Calculated properties

barium magnesium silicide BaMgSi in #129, (100) surface plane, 9.2 Å thick | DFT-r2SCAN | ionization energy: 2.48 eV
Zn<sub>2</sub>SSe(11-20) slab in #160, 3.9 Å thick | PBE0@PBE | ionization energy: 7.07 eV
lithium copper oxide LiCuO in #139, (110) surface plane, 12.0 Å thick | DFT-PBE | ionization energy: 3.94 eV
zinc-blende indium phosphide(110) slab in #216, 6.3 Å thick | DFT-PBE | ionization energy: 5.22 eV [observed: ionisation energy = 5.77 eV (single crystal, (110) face, 1x1 surface)]
Ga<sub>2</sub>AlPAs<sub>2</sub>(100) slab in #119, 5.9 Å thick | PBE+D3 | ionization energy: 5.20 eV
cesium yttrium silver fluoride Cs<sub>2</sub>YAgF<sub>6</sub> in #225, (110) surface plane, 10.0 Å thick | rev-vdW-DF2 | ionization energy: 5.90 eV
delta-GaSe in P63mc, sheet, 2 layers | HSE06@PBE | ionization energy: 5.86 eV [observed: GaSe (P-6m2): ionisation energy = 5.4 eV (ultraviolet photoemission in ultrahigh vacuum)]
Ga<sub>2</sub>AsSb(11-20) slab in #156, 6.3 Å thick | vdW-DF2 | ionization energy: 5.07 eV
hafnium zirconium selenide Hf<sub>3</sub>ZrSe<sub>8</sub> in #10, 2D slab, 1-layer slab | PBE+D3(BJ) | ionization energy: 5.48 eV
In<sub>2</sub>CS(11-20) slab in #156, 7.6 Å thick | HSE03 | ionization energy: 5.17 eV
mercury zinc telluride Hg<sub>4</sub>ZnTe<sub>5</sub> in #160, (11-20) surface plane, 9.1 Å thick | DFT-HSE06 | ionization energy: 5.45 eV
ilmenite-type zinc metastannate(0001) slab, 19.1 Å thick | DFT-PBEsol | ionization energy: 7.02 eV
SnZnSSe in #160, 2D slab, 1-layer slab | rVV10 (remark: doubtful) | ionization energy: 5.77 eV
chalcopyrite copper indium sulfide(110) slab in #122, 3.9 Å thick | DFT-PBE | ionization energy: 5.36 eV [observed: CuInS2 (I-42d): ionisation energy = 5.05 eV]
cadmium metastannate (CdSnO<sub>3</sub>) in #12, (001) surface plane, 14.4 Å thick | DFT-PBE | ionization energy: 7.13 eV
silver bismuth oxide AgBiO<sub>2</sub> in #12, (010) surface plane, 5.3 Å thick | DFT-HSE06 | ionization energy: 5.33 eV